Calculated properties

hexagonal lanthanum oxide, -1.5% uniaxial strain along [1-100] by WC -> computed band gap 3.77 eV; vs measured: unstrained La2O3 (P-3m1): band gap = 5.34 eV (optical spectra)
NaRa2O6Br (Fm-3m), on the lattice of NaRa2O6I by DD-r2SCANH -> computed band gap 3.71 eV
cubic calcium ferrate(IV), on the lattice of SrFeO3 by HSE12 -> computed band gap 0.00 eV
K2CdSiSe4 (I-42m, no. 121), on the lattice of K2CdSiTe4 by HSE06 -> computed band gap 2.65 eV
Be2PAt (I-42d) by HSE06 -> computed band gap 2.14 eV
SrYAu2Cu2 (P-3m1, no. 164) by LDA -> computed band gap 0.00 eV
tantalum digermanide (I4/mmm, no. 139) by rev-vdW-DF2 -> computed band gap 0.00 eV; vs measured: TaGe2 (C40, P6222): band gap = 0 eV (a metal, no gap)
ordered Ga0.5Al0.5Sb (P3m1, no. 156), +2% uniaxial strain along [0001] by PBEsol -> computed band gap 0.16 eV
white tin (tin), +1.6% biaxial strain in the (100) plane, other dimensions held by WC+SOC -> computed band gap 0.00 eV; vs measured: unstrained Sn (I41/amd): band gap = 0 eV (a metal, no gap)
Sr2Mn2OS2F2 (I4/mmm, no. 139) by LDA (remark: doubtful: the gap is so narrow that the bands may be crossed or inverted) -> computed band gap 0.13 eV
SrNiSi (P4/nmm) by PBEsol -> computed band gap 0.00 eV
ordered In0.4Al0.6As0.6P0.4 (R3m, no. 160), at 4.5 GPa by HSE06 -> computed band gap 2.04 eV
Li2TlAsTe4 (I-42m) by HSE06 -> computed band gap 0.63 eV
rubidium hexachlorotellurate (I4/m, no. 87) by HSE06 -> computed band gap 3.30 eV; vs measured: Rb2TeCl6 (Fm-3m): optical gap = 2.38 eV (300 K, diffuse reflectance)
K2NiF4-type barium orthostannate, +2% uniaxial strain along [110] by r2SCANh+SOC -> computed band gap 4.19 eV
MgAl2HfO6 (R3, no. 146) by HSE06 -> computed band gap 6.94 eV
KSnH (Ama2, no. 40), -2% biaxial strain in the (001) plane by r2SCAN -> computed band gap 0.54 eV
ordered In0.25Al0.75Sb (I-42m, no. 121) by DD-RSH-CAM -> computed band gap 1.48 eV
AgMn2InTe4 (I-42m, no. 121), +1.5% biaxial strain in the (001) plane by PBEsol+DMFT -> computed band gap 1.12 eV
IrIn2 (Fm-3m, no. 225) by HSE06 -> computed band gap 0.00 eV
In6GaAs3Sb4 (Cm, no. 8), at 4 GPa by r2SCAN+SOC (remark: doubtful: the gap is so narrow that the bands may be crossed or inverted) -> computed band gap 0.03 eV
ZnY2O4 (Fd-3m) by HSE06 -> computed band gap 4.28 eV
PdCu2 (C2/m, no. 12), at 2 GPa by HSE06 -> computed band gap 0.00 eV
WTiC2 (P31m) by LDA -> computed band gap 0.00 eV
α-quartz germanium dioxide (P3121, no. 152), -1.5% biaxial strain in the (0001) plane by r2SCAN -> computed band gap 4.24 eV; vs measured: unstrained GeO2 (hexagonal, quartz type, P3121): band gap = 6.6 eV
tin carbide (P42/mnm, no. 136), -0.5% uniaxial strain along [001] by rev-vdW-DF2 -> computed band gap 0.91 eV
Hf2TiNbN4 (P3m1, no. 156) by HSE06 -> computed band gap 0.00 eV
BaRu2GeAs (I4mm, no. 107) by vdW-DF3-opt1 -> computed band gap 0.00 eV
Cs2VI3F (Immm, no. 71) by LDA+U -> computed band gap 1.45 eV
Mn3FeAl4 (P4/mmm, no. 123) by MS-B86bl (remark: doubtful: it relaxed to a cell whose proportions differ from the given one's by over 8%) -> computed band gap 0.00 eV
3R-gallium selenide, -2% uniaxial strain along [1-100] by DD-r2SCANH -> computed band gap 2.31 eV; vs measured: unstrained GaSe (R3m): band gap = 2.1 eV (Photoluminescence)
Ga3NP2 (Imm2, no. 44) by AM05 -> computed band gap 0.35 eV